Computed values

Formula	Space group	System	expt.	Functional	V/N [Å3/atom]
Sc2OsCu	P4/mmm	-	-	OFR2	17
InRhRuTi	F-43m	-	-	GGA-PBEsol	15
SnZn2SiP4	I-4	-	-	HSE	21
Ti3Ta2NbGe4	Amm2	-1% biaxial strain in the (001) plane	-	r²SCAN	16
CaSe	P6_3/mmc	-	-	SevenNet-0 (machine-learned potential)	27
Mn3Fe2Ni	I4/mmm	-	-	GGA-PBEsol	11
In4RhLa2Si2	I4/mmm	-	-	r²SCAN	24
InBi2S4Cl	C2/m	-	-	GGA-PBEsol	23
PtSr2Ge	R3m	-	-	r²SCAN	34
Mo2Ta4ZrHfC6	Pm	(010) in-plane biaxial strain of +1.5%	-	MACE-MPA-0 (machine-learned potential)	13
3R-Ta2CS2	-	(0001) in-plane biaxial strain of +1%	-	r2SCAN+D3(BJ)	16
C3H10Cl2N2O4	P-1	-	volume 9.76 Å³/atom (100 K, diffraction)	MACE-MPA-0+D3(BJ) (machine-learned potential)	10